At the RS-DDH level, Sr2Ta2O7 (space group Cmcm, orthorhombic) (sheared by +3.38% between the [100] and [001] axes) shows a calculated bandgap of 5.13 eV. In the lab, unstrained Sr2Ta2O7 (Cmcm) shows a band gap of 4.6 eV (powder).
According to GGA-PBEsol, CaTiIrIn (space group F-43m, cubic) has a calculated bandgap of 0.69 eV.
At the GLLB-SC level, Ba2BiTaO6 (space group C2/m) (+1% uniaxial strain along [001]) shows a calculated bandgap of 4.26 eV. In experiments on Ba2BiTaO6 (R-3), the band gap is 3.2 eV (film, 40 nm, optical absorption).
According to PBEsol+DMFT, Heusler HfCo2Ga (-2% [111] uniaxial strain) has a calculated bandgap of 0.00 eV.
According to HSEsol, Ca2YSe3 (space group C2/m) has a calculated bandgap of 0.00 eV.
At the HSE level, K2BaMo2O8 (space group R-3m) shows a calculated bandgap of 5.98 eV.
According to HSE, CaZrN2 (space group R-3m, rhombohedral) (P = 4.5 GPa) has a calculated bandgap of 1.38 eV.
At the DD-r2SCANH+SOC level, CdZn3TeSSe2 (space group Amm2, orthorhombic) shows a calculated bandgap of 1.19 eV.